{"formula": "tetragonal Ni2ReTi3", "sg": "P4/mmm", "case": "+3% axial strain along [100] at fixed cross-section", "xc": "MACE-MPA-0 (machine-learned potential)", "remark": "without LO-TO splitting", "highest zone-center phonon frequency [cm⁻¹]": 266}
{"formula": "L21 Co2MnGe", "observed": "band gap = 0 eV (L21 Heusler, metallic, no gap)", "xc": "r²SCAN+rVV10", "theoretical band gap [eV]": 0.00}
{"formula": "hexagonal CuGdO2", "sg": "P63/mmc", "case": "biaxially strained by -3% in the (0001) plane", "xc": "hybrid DFT (HSE06)", "lowest optical phonon at the zone centre (negative if imaginary) [cm⁻¹]": 31.33}
{"formula": "cubic In2Zr6N", "sg": "Fm-3m", "case": "lattice parameters set to Ti6In2N values", "xc": "DFT (r2SCAN)", "density of states within about 0.2 eV of the Fermi level [states/eV per atom]": 0.868}
{"formula": "Ba2MnTeO6", "sg": "Fm-3m", "case": "-0.75% biaxial strain in the (001) plane", "observed": "unstrained Ba2MnTeO6 (Fm-3m): volume = 13.84 Å³/atom (100 K, diffraction)", "xc": "PBE0", "remark": "not the ground state", "volume [Å³ per atom]": 13.8}
{"formula": "tetragonal K4RbCsTe2H2", "sg": "I4/mmm", "xc": "DFT (r2SCAN)", "theoretical band gap [eV]": 2.85}
{"formula": "monoclinic SrNa2I4", "sg": "C2/m", "xc": "DFT (r2SCAN)", "density [g/cm³]": 3.737, "mean distance to the nearest neighbour [Å]": 3.157, "lattice constant a [Å]": 16.78, "lattice constant b [Å]": 4.734, "lattice constant c [Å]": 7.920, "β of the conventional cell [°]": 115.0}
{"formula": "orthorhombic PtW", "sg": "Pmma", "xc": "PET-OMAD-S (machine-learned potential)", "shear modulus (Hill average) [GPa]": 147.2, "Young's modulus (Hill average) [GPa]": 380.6, "Poisson's ratio (Hill average)": 0.293, "longitudinal speed of sound in a polycrystal [km/s]": 4.906, "transverse speed of sound in a polycrystal [km/s]": 2.654, "elastic Debye temperature [K]": 357.1}
{"formula": "cubic GaTi3N", "sg": "Pm-3m", "xc": "DFT (PBEsol)", "volume [Å³ per atom]": 13.4}
{"formula": "Heusler Cu2MnSb", "xc": "hybrid DFT (HSE06)", "net magnetic moment [μB per atom]": 1.12}
{"formula": "rhombohedral Sn3Ge3C2", "sg": "R3m", "xc": "hybrid DFT (HSE06)", "theoretical band gap [eV]": 0.00}
{"formula": "tetragonal Ag2MgGeS4", "sg": "P-42m", "xc": "PET-OMat-S (machine-learned potential)", "formation energy [eV per atom]": -0.52}
{"formula": "cubic RhW3", "sg": "Fm-3m", "xc": "DFT (PBEsol)", "elastic constant C44 [GPa]": 136.1, "Drude plasma energy (mean over directions) [eV]": 5.352, "resistivity times mean free path, ρλ (mean over directions) [10⁻¹⁶ Ω m²]": 6.832, "Poisson's ratio (Hill average)": 0.426}
{"formula": "In4P3Sb", "sg": "Pmm2", "case": "on the lattice of In4As3Sb", "xc": "hybrid DFT (HSE06)", "theoretical band gap [eV]": 0.19}
{"formula": "orthorhombic AlWSe2S2", "sg": "Cmmm", "xc": "SevenNet-l3i5 (machine-learned potential)", "volume [Å³ per atom]": 21.0}
{"formula": "monoclinic TiCdCu2S2Se2", "sg": "C2", "xc": "PET-OMAD-S (machine-learned potential)", "lowest optical phonon at the zone centre (negative if imaginary) [cm⁻¹]": 50.37}